First-principles data

## In2GaAlS6 in P-6m2
SevenNet-0 (machine-learned potential) results
Voigt–Reuss–Hill shear modulus: 19.61 GPa
Young's modulus E in the Hill approximation: 53.90 GPa
C11: 92.54 GPa
C12: 71.64 GPa
C13: 52.11 GPa
C33: 108.0 GPa

## Mg2ZrTiO6 in P4/mmm
GGA-PBEsol results
Voigt–Reuss–Hill shear modulus: 78.85 GPa
Young's modulus E in the Hill approximation: 206.2 GPa
C11: 281.6 GPa
C12: 168.7 GPa
C13: 91.05 GPa

## As1 B1 In1 P1 in R3m
GGA-PBEsol results
Voigt–Reuss–Hill shear modulus: 45.89 GPa
Young's modulus E in the Hill approximation: 116.2 GPa
C11: 129.4 GPa
C12: 48.27 GPa
C13: 47.23 GPa
C33: 216.7 GPa

## cubic CsSnCl₃ in Pm-3m
GGA-PBEsol results
Voigt–Reuss–Hill shear modulus: 10.46 GPa
Young's modulus E in the Hill approximation: 27.69 GPa
C11: 59.23 GPa
C12: 9.61 GPa
C44: 5.34 GPa

## Al1 Ga1 N1 P1 in P3m1
GGA-PBE results
Voigt–Reuss–Hill shear modulus: 61.36 GPa
Young's modulus E in the Hill approximation: 154.9 GPa
C11: 190.7 GPa
C12: 69.86 GPa
C13: 56.06 GPa
C33: 234.9 GPa

## Ba2 Ca1 O9 Ti3 in P-3m1
GGA-PBEsol results
Voigt–Reuss–Hill shear modulus: 110.6 GPa
Young's modulus E in the Hill approximation: 276.1 GPa
C11: 339.3 GPa
C12: 107.7 GPa
C13: 104.6 GPa

## Fe2Pt3Co3 in P4mm
EAM (force field) results
Voigt–Reuss–Hill shear modulus: 54.09 GPa
Young's modulus E in the Hill approximation: 148.5 GPa
C11: 288.1 GPa
C12: 167.9 GPa
C13: 185.5 GPa
C33: 185.3 GPa

## CoCu in Imma
MEAM (force field) results
Voigt–Reuss–Hill shear modulus: 70.80 GPa
Young's modulus E in the Hill approximation: 187.8 GPa
highest phonon frequency at q = 0 for the cell used in the calculation: 239.8 cm-1
relative energy vs. R-3m ordering: 30.62 meV atom⁻¹
polycrystalline Poisson's ratio ν (Hill average): 0.326
polycrystalline longitudinal elastic wave velocity vl: 5.606 km/s

## Ga1 In1 Se2 in R3m
PET-OMAD-S+D3(BJ) (machine-learned potential) results
Voigt–Reuss–Hill shear modulus: 20.16 GPa
Young's modulus E in the Hill approximation: 50.93 GPa
C11: 80.46 GPa
C12: 28.66 GPa
C13: 16.22 GPa
C33: 51.23 GPa

## Ga1 In1 N6 Sc4 in Cm
PET-OMAD-S (machine-learned potential) results
Voigt–Reuss–Hill shear modulus: 117.1 GPa
Young's modulus E in the Hill approximation: 293.2 GPa
polycrystalline Poisson's ratio ν (Hill average): 0.252
polycrystalline longitudinal elastic wave velocity vl: 7.948 km/s
polycrystalline shear wave velocity: 4.580 km/s
ΘD (elastic): 678.5 K

## Mg3ZnO4 in R-3m
WC results
Voigt–Reuss–Hill shear modulus: 111.5 GPa
Young's modulus E in the Hill approximation: 271.6 GPa
C11: 314.8 GPa
C12: 79.92 GPa
C13: 79.40 GPa

## Al1 O6 Pb2 Ta1 in P4/mmm
SevenNet-l3i5 (machine-learned potential) results
Voigt–Reuss–Hill shear modulus: 95.13 GPa
Young's modulus E in the Hill approximation: 240.8 GPa
C11: 313.1 GPa
C12: 104.1 GPa
C13: 112.3 GPa
C33: 259.7 GPa

## SnGe in F-43m
GFN1-xTB (tight binding) results
Voigt–Reuss–Hill shear modulus: 22.31 GPa
Young's modulus E in the Hill approximation: 60.06 GPa
C11: 86.21 GPa
C12: 54.32 GPa
C44: 27.95 GPa

## C3 Pb1 Si2 in P6₃mc
r2SCAN meta-GGA results
Voigt–Reuss–Hill shear modulus: 123.7 GPa
Young's modulus E in the Hill approximation: 298.4 GPa
C11: 349.8 GPa
C12: 87.45 GPa
C13: 53.76 GPa

## SnSiC2 in R3m
PET-OMAD-S (machine-learned potential) results
Voigt–Reuss–Hill shear modulus: 107.3 GPa
Young's modulus E in the Hill approximation: 264.0 GPa
C11: 318.7 GPa
C12: 90.11 GPa
C13: 68.30 GPa
C33: 377.9 GPa

## In3 P1 Sb2 in I-4m2
PET-MAD-S 1.6 (machine-learned potential) results
Voigt–Reuss–Hill shear modulus: 23.46 GPa
Young's modulus E in the Hill approximation: 60.70 GPa
C11: 85.46 GPa
C12: 22.85 GPa
C13: 38.86 GPa
C33: 69.24 GPa

## Cl1 Cs1 O3 in R3m
r2SCAN meta-GGA results
Voigt–Reuss–Hill shear modulus: 9.66 GPa
Young's modulus E in the Hill approximation: 24.58 GPa
C11: 35.94 GPa
C12: 12.98 GPa
C13: 12.04 GPa

## Mg1 O4 Zn3 in P3m1
GGA-PBE results
Voigt–Reuss–Hill shear modulus: 43.09 GPa
Young's modulus E in the Hill approximation: 116.0 GPa
C11: 188.8 GPa
C12: 103.4 GPa
C13: 88.92 GPa

## B2 Mn1 Nb2 in P4/mbm
MACE-MPA-0 (machine-learned potential) results
Voigt–Reuss–Hill shear modulus: 164.6 GPa
Young's modulus E in the Hill approximation: 413.4 GPa
C11: 450.8 GPa
C12: 162.9 GPa
C13: 214.8 GPa
C33: 461.6 GPa

## Ge2 Ir1 Ni1 in P2₁/m
PET-OMat-S (machine-learned potential) results
Voigt–Reuss–Hill shear modulus: 63.66 GPa
Young's modulus E in the Hill approximation: 166.7 GPa
polycrystalline Poisson's ratio ν (Hill average): 0.310
polycrystalline longitudinal elastic wave velocity vl: 4.595 km/s
polycrystalline shear wave velocity: 2.413 km/s
ΘD (elastic): 325.5 K

## Cd4 S2 Se1 Te1 in P3m1
Stillinger-Weber (force field) results
Voigt–Reuss–Hill shear modulus: 30.33 GPa
Young's modulus E in the Hill approximation: 76.42 GPa
C11: 92.90 GPa
C12: 33.18 GPa
C13: 30.76 GPa
C33: 102.7 GPa

## beta-Sn₃N₄
PET-MAD-S 1.6 (machine-learned potential) results
Voigt–Reuss–Hill shear modulus: 32.63 GPa
Young's modulus E in the Hill approximation: 89.52 GPa
C11: 148.7 GPa
C12: 107.8 GPa
C13: 71.79 GPa
C33: 257.4 GPa
experimental value: Sn3N4 (γ, spinel, Fd-3m): shear modulus = 64 GPa (nanoindentation)

## As6 Ga1 In6 Sb1 in R3m
PET-OMat-S (machine-learned potential) results
Voigt–Reuss–Hill shear modulus: 25.92 GPa
Young's modulus E in the Hill approximation: 65.90 GPa
C11: 88.11 GPa
C12: 30.96 GPa
C13: 25.00 GPa
C33: 93.83 GPa

## rutile GeO2 in P42/mnm
rigid-ion Morse (force field) results
Voigt–Reuss–Hill shear modulus: 164.2 GPa
Young's modulus E in the Hill approximation: 412.5 GPa
C11: 435.1 GPa
C12: 184.0 GPa
C13: 184.4 GPa
C33: 576.9 GPa
experimental value: shear modulus = 150 GPa (tetragonal, isotropic average), Young's modulus = 378 GPa (tetragonal), C11 = 337.2 GPa (rutile structure, 298 K), C12 = 188.2 GPa (single crystal, ultrasonics), C13 = 187.4 GPa (single crystal, ultrasonics), C33 = 599.4 GPa (rutile structure, 298 K)

## Ge3 Pt7 Si5 Zr1 in Pm
PET-OMat-S (machine-learned potential) results
Voigt–Reuss–Hill shear modulus: 39.99 GPa
Young's modulus E in the Hill approximation: 109.7 GPa
polycrystalline Poisson's ratio ν (Hill average): 0.371
polycrystalline longitudinal elastic wave velocity vl: 4.131 km/s
polycrystalline shear wave velocity: 1.869 km/s
ΘD (elastic): 246.7 K

## C1 Pb1 Sc3 in Pm-3m
PET-MAD-S 1.6 (machine-learned potential) results
Voigt–Reuss–Hill shear modulus: 68.83 GPa
Young's modulus E in the Hill approximation: 164.8 GPa
C11: 195.3 GPa
C12: 38.22 GPa
C44: 63.01 GPa
polycrystalline Poisson's ratio ν (Hill average): 0.197

## ScLuO3 in C2/m
MACE-MPA-0+D3(BJ) (machine-learned potential) results
Voigt–Reuss–Hill shear modulus: 47.77 GPa
Young's modulus E in the Hill approximation: 129.4 GPa
polycrystalline Poisson's ratio ν (Hill average): 0.355
polycrystalline longitudinal elastic wave velocity vl: 5.356 km/s
polycrystalline shear wave velocity: 2.540 km/s
ΘD (elastic): 371.4 K

## Cu2 Li2 S4 Sn1 in I-42m
PET-OMat-S (machine-learned potential) results
Voigt–Reuss–Hill shear modulus: 18.57 GPa
Young's modulus E in the Hill approximation: 48.86 GPa
C11: 70.82 GPa
C12: 30.03 GPa
C13: 35.31 GPa
C33: 56.17 GPa

## Co2 Mn1 Ni4 Pt1 in Pmm2
PET-OMat-S (machine-learned potential) results
Voigt–Reuss–Hill shear modulus: 84.93 GPa
Young's modulus E in the Hill approximation: 218.4 GPa
polycrystalline Poisson's ratio ν (Hill average): 0.286
polycrystalline longitudinal elastic wave velocity vl: 5.146 km/s
polycrystalline shear wave velocity: 2.817 km/s
ΘD (elastic): 412.1 K

## cubic perovskite CsGeBr₃
DFT-LDA results
Voigt–Reuss–Hill shear modulus: 16.97 GPa
Young's modulus E in the Hill approximation: 42.95 GPa
C11: 67.55 GPa
C12: 12.04 GPa
C44: 12.07 GPa

## cubic CsPbCl₃
PBE+D3 results
Voigt–Reuss–Hill shear modulus: 12.19 GPa
Young's modulus E in the Hill approximation: 31.76 GPa
C11: 59.89 GPa
C12: 10.42 GPa
C44: 7.26 GPa
experimental value: shear modulus = 5.67 GPa (cubic perovskite, single crystal, 323 K, isotropic Hill average from single-crystal elastic constants, ultrasonic pulse), C44 = 5.04 GPa (by ultrasound)

## Si3GeSn2 in Imm2
GFN1-xTB (tight binding) results
Voigt–Reuss–Hill shear modulus: 24.53 GPa
Young's modulus E in the Hill approximation: 66.16 GPa
polycrystalline Poisson's ratio ν (Hill average): 0.349
theoretical Vickers hardness (Hv, empirical model): 3.703 GPa
polycrystalline longitudinal elastic wave velocity vl: 4.966 km/s
polycrystalline shear wave velocity: 2.393 km/s